At the DFT-PBEsol level, the (100) facet of WGeSi [#12] (8.0 Å film) shows an average distance from each atom to its closest neighbor of 2.589 angstrom, an extent of the slab's atomic coordinates along the surface normal of 6.881 angstrom and a minimum distance between any two atoms of 2.527 angstrom. According to DFT (LDA), the (100) surface of Fe2Ni3 [C2/m] (7.1 Å film) has a density of electronic states g(E) within roughly 0.2 eV on either side of the Fermi level of 1.079 states/eV per atom, a spin polarization P close to the Fermi level of -65.89 % and a highest spin magnetic moment among all atomic sites of 3.019 μB. At the SevenNet-l3i5 (machine-learned potential) level, 3C-SiC [F-43m] shows a cell volume per atom of 10.5 Å^3/atom. In the lab, it shows a volume of 10.35 Å³/atom (diffraction). At the r2SCAN+rVV10 level, P substituting for Se in SnSSe [P2/m] (1 in 8) shows a total magnetic moment per cell of 1 μB and a highest spin magnetic moment among all atomic sites of 0.364 μB. At the DFT-r2SCAN level, the (0001) facet of C40 niobium disilicide (17.5 Å film) (remark: doubtful: it includes the strain energy of another functional's geometry) shows a surface energy per unit area of 2.37 J m⁻². At the DFT-PBE level, the (10-10) surface of Na2MgSn [P63/mmc] (13.0 Å film) (remark: doubtful: it includes the strain energy of another functional's geometry) shows a surface energy per unit area of 0.69 J m⁻². According to HSE06@PBE, Al2GaAs3 [#44] has a computed VBM–CBM gap of 2.07 eV. At the PBE+D3(BJ) level, an ultrathin sheet of AlInSe2Te [#8] (1 layer) shows an average distance from each atom to its closest neighbor of 2.621 angstrom, a separation of the outermost nuclei along the surface normal of 6.593 angstrom, a unit-cell edge length a of 3.874 angstrom and a length of lattice vector b of 6.820 angstrom. According to DFT-PBEsol, a (100)-oriented film of CuAl (about 9 Å thick, with Pt for the outermost Al) (remark: doubtful) has a density of electronic states g(E) within roughly 0.2 eV on either side of the Fermi level of 0.314 states/eV per atom. At the PBE+D3(BJ) level, a sheet of MoW2S6 [Cm] (1 layer) shows a hole effective mass (harmonic mean over directions) of 0.478 m0. According to MACE-MPA-0 (machine-learned potential), a neutral vacancy on the vanadium sublattice (site 3 of 3) in VTaN2 [#143] (36-atom cell, from the pure elements) has a defect formation enthalpy ΔHf of 2.02 eV. According to HSE03, InSc5N6 [#12] has a computed VBM–CBM gap of 1.38 eV. At the PW91 level, the (11-20) facet of In2CaP2 [#194] (4.0 Å film) (remark: doubtful: it includes the strain energy of another functional's geometry) shows a surface energy per unit area of 0.63 J m⁻². At the DFT-PBEsol level, the (010) surface of PdSe2 [Pa-3] (9.4 Å film) shows a surface energy per unit area of 0.35 J m⁻². At the DFT-r2SCAN level, the (110) facet of B3 aluminum antimonide (13.2 Å film) shows a conduction band minimum below the vacuum level of 4.11 eV. When the (110) surface of AlSb (F-43m) is measured, the electron affinity is 3.65 eV (single crystal, (110) face, photoelectric threshold minus gap). At the DFT-PBEsol level, MnCdSe2 [#8] shows a highest spin magnetic moment among all atomic sites of 4.021 μB. According to rVV10, a neutral W-on-Te antisite in WMoS2Te2 [P-6m2] (24-atom cell, from the pure elements) has a defect formation enthalpy ΔHf of 3.93 eV. According to DFT-PBEsol, Si2CGe [#160] has a density of electronic states g(E) within roughly 0.2 eV on either side of the Fermi level of 0.192 states/eV per atom. At the DFT-r2SCAN level, hafnium ditelluride [#164] shows a density of electronic states g(E) within roughly 0.2 eV on either side of the Fermi level of 0.223 states/eV per atom and an average vF of 4.715 10⁵ m/s. At the DFT-PBEsol level, Ni2IrRuPt4Si8 [#8] shows a formation energy from the elements of -0.71 eV/atom. According to MACE-MPA-0 (machine-learned potential), Al4PAs2Sb [#25] has a cell volume per atom of 24.0 Å^3/atom. At the DFT-PBEsol level, the (110) facet of zinc oxide [#136] (9.8 Å film) shows a computed minimum vertical band gap of 1.115 eV. Experiment gives bulk ZnO (P63mc) a band gap of 3.2 eV (300 K). At the DFT-r2SCAN level, an ultrathin sheet of boron nitride [#42] (2 layers) shows a conduction band minimum below the vacuum level of 1.31 eV. As measured, BN (cubic, F-43m) has an electron affinity of -0.3 eV. At the DFT-PBE level, Cl substituting for S in CdZn3SeSTe2 [Cm] (1 in 4) shows a unit-cell edge length a of 8.590 angstrom, a length of lattice vector b of 8.634 angstrom, a c-axis lattice parameter of 6.013 angstrom, an average bond length at the dopant site (4 nearest neighbors) of 2.888 angstrom and a ΔV_atom/V_atom of 3.179 %. At the DFT-PBE level, an ultrathin sheet of SnHfSe4 shows a work function of 5.76 eV. At the DFT-PBEsol level, the (11-20) facet of Si5CGe4 [#160] (7.5 Å film) shows a surface energy per unit area of 0.94 J m⁻². According to MACE-MPA-0 (machine-learned potential), the (100) surface of MgSiO3 [C2/m] (5.2 Å film) has a surface energy per unit area of 0.81 J m⁻². According to PBE0@PBE, the (11-20) facet of α-NaFeO2-type potassium bismuth sulfide (12.3 Å film) has a conduction band minimum below the vacuum level of 2.03 eV. At the PW91 level, an ultrathin sheet of ordered Ta0.5Nb0.5S2 [#8] (2 layers) shows a density of electronic states g(E) within roughly 0.2 eV on either side of the Fermi level of 0.751 states/eV per atom. At the DFT-PBE level, NiCo4Si10 [#12] shows a density of electronic states g(E) within roughly 0.4 eV on either side of the Fermi level of 0.286 states/eV per atom. At the MACE-MPA-0 (machine-learned potential) level, ordered Hf0.5Zr0.5Cl4 [#3] (remark: doubtful: it includes the strain energy of another functional's geometry) shows an enthalpy of mixing ΔH_mix from the P2/c end members HfCl4 and ZrCl4 of -1.535 meV/atom. According to MACE-MPA-0 (machine-learned potential), MnCdTe2 [#156] (remark: not the ground state) has a K0 of 39 GPa. In experiments on Cd0.5Mn0.5Te (alloy, zincblende, F-43m), the bulk modulus is 40 GPa (ultrasonic).